PBE predicts that Li2Ag2Sn2Sb3As (Fmm2) (-0.8% biaxial strain in the (100) plane) has a length of lattice vector a of 9.329 angstrom, a b lattice parameter of 9.343 angstrom, a lattice parameter c of 12.38 angstrom, a density ρ of 5.584 g/cc, an average distance from each atom to its closest neighbor of 2.713 angstrom and a shortest Li–neighbor distance in the first coordination shell of 2.743 angstrom.

PBE gives M'-YTaO4 (-1.5% biaxial strain in the (001) plane) a reciprocal of the direction-averaged inverse hole effective mass of 1.843 m₀, a ΔE vs. the undeformed cell of 4.792 meV/atom and a direction-averaged in-plane stress σ_ip (positive for tension) of -4.091 GPa.

RPBE gives an atomically thin sheet of YInSe2Cl2 (on the lattice of YInTe2Cl2) (remark: doubtful) an ionisation energy of 6.54 eV.

MACE-MPA-0 (machine-learned potential) gives an atomically thin sheet of CrGeTe3 (+2.4% biaxial strain in its plane) a ΔE vs. the undeformed cell of 9.462 meV/atom and an average in-plane stress σ_2D (+ tensile, − compressive) of 1.433 N/m.

PBEsol gives ScWC2 (P63/mmc, No. 194) a mean atomic volume of 10.9 Å³/atom.

PBE gives GeSi2N4 (Pm, No. 6) (remark: doubtful: it includes the strain energy of another functional's geometry) a formation enthalpy of -0.73 eV atom⁻¹.

PBEsol predicts that MoP (P-6m2) (-1% biaxial strain in the (0001) plane) has a mean atomic volume of 14.0 Å³/atom. As measured, unstrained MoP (P-6m2) has a volume of 14.35 Å³/atom (diffraction).

PBE+U predicts that Cs5Mn3O6 (I-42d) has a length of lattice vector a of 9.028 angstrom and a lattice parameter c of 16.65 angstrom.

mBJ predicts that CoF2 (P42/mnm) has a largest local magnetic moment (spin contribution) of 2.847 Bohr magnetons. Measurements on it find an ordered moment of 2.57 μB (rutile, powder, for Co, neutron diffraction).

revTPSS gives HfPtS4 (P2/m, No. 10) (-1.5% uniaxial strain along [001]) an electron effective mass m* of 0.43 m₀.

PBE gives Cu2CoSnSe4 (C2, No. 5) (+3% biaxial strain in the (001) plane, other dimensions held) a largest local magnetic moment (spin contribution) of 2.107 Bohr magnetons, a ΔE vs. the undeformed cell of 16.13 meV/atom and a direction-averaged in-plane stress σ_ip (positive for tension) of 3.552 GPa.

MACE-MPA-0 (machine-learned potential) gives Mg3Sn (Pm-3m, No. 221) a mean atomic volume of 22.5 Å³/atom.

r²SCAN gives Ca3NiO4F (I4/mcm, No. 140) a largest local magnetic moment (spin contribution) of 1.880 Bohr magnetons.

HSE06@PBE gives TaSbO5 (I4mm, No. 107) (at 8 GPa) a theoretical band-gap energy of 3.97 eV.

PBE+U predicts that K3Fe2F7 (I4/mmm, No. 139) has a largest local magnetic moment (spin contribution) of 3.770 Bohr magnetons.

r²SCAN predicts that Sc2InAlO6 (P-6m2) has a mean atomic volume of 11.8 Å³/atom.

PBEsol gives Hf2TiO6 (Immm, No. 71) (at 4 GPa) a longest center-to-vertex distance in the Ti coordination polyhedron of 2.116 angstrom and a relative change in volume ΔV/V_0 of -1.465 %.

LDA predicts that CoNi2Si6 (Cmcm, No. 63) has a density ρ of 5.082 g/cc, an average distance from each atom to its closest neighbor of 2.289 angstrom, a length of lattice vector a of 5.316 angstrom, a b lattice parameter of 15.96 angstrom and a lattice parameter c of 5.312 angstrom.

PBE+D3(BJ) predicts that Al2Se3 (P-3m1, No. 164) (+1.6% uniaxial strain along [1-100]) (remark: doubtful: the gap is so narrow that the bands may be inverted) has an electron effective mass m* of 0.26 m₀.

LDA predicts that PtS2 (P-3m1) has an elastic stiffness coefficient c44 of 66.84 GPa.

LDA+SOC gives HfNb2CN2 (P3m1, No. 156) a near-Fermi-level density of states (DOS, window half-width ≈ 0.2 eV) of 0.430 states/eV per atom.

PBEsol predicts that MgSn2ZnO4 (Pmmm) (remark: doubtful: it includes the strain energy of another functional's geometry) has a formation enthalpy of -1.21 eV atom⁻¹.

PBE gives BaPbTiSnO6 (F-43m) (+2.4% uniaxial strain along [001]) a mean atomic volume of 13.7 Å³/atom.

PBEsol predicts that Cd3Se2Te (Imm2, No. 44) has a formation enthalpy of -0.49 eV atom⁻¹.